Band gap, by material and method

Y7Pt3 (P63mc): calculated: DFT (r2SCAN) 0.00 eV; DFT (PBEsol) 0.00 eV; DFT (PBE) 0.00 eV | lab: 0 eV (D10_2, a metal, no gap)
ThPd2B2C (I4/mmm): calculated: DFT (r2SCAN) 0.00 eV | lab: 0 eV (LuNi2B2C type, a metal, no gap)
Ta2PdSe6 (C2/m): calculated: DFT (PBEsol) 0.00 eV; hybrid DFT (HSE06) 0.00 eV; DFT (PBE) 0.00 eV | lab: 0 eV (a metal, no gap)
Pt (Fm-3m): calculated: DFT (PBE) 0.00 eV; RPBE+SOC 0.00 eV; GW (G0W0 from PBEsol) 0.00 eV | lab: 0 eV (a metal, no gap)